Computed values

Within WC, tetragonal CsHBr₂ (I4/mcm) (remark: doubtful) is found to have a hole effective mass (harmonic mean over directions) of 1.105 mₑ.
Within BEEF-vdW, Sr2HgAsSb (Cmc21) (+0.5% biaxial strain in the (001) plane) is found to have a V/N of 32.8 Å³ per atom.
Within DFT (r2SCAN), CoPtNi2Si4 (Amm2) (Amm2 order with 50% unlike pairs) is found to have a V/N of 12.0 Å³ per atom.
Experimentally, MgGeO3 (Pbca) has an optical gap of 5.68 eV (polycrystal, 295 K, diffuse reflectance). Within rev-vdW-DF2, monoclinic MgGeO₃ (magnesium metagermanate) (P2₁/m) is found to have a calculated smallest direct gap of 3.169 eV.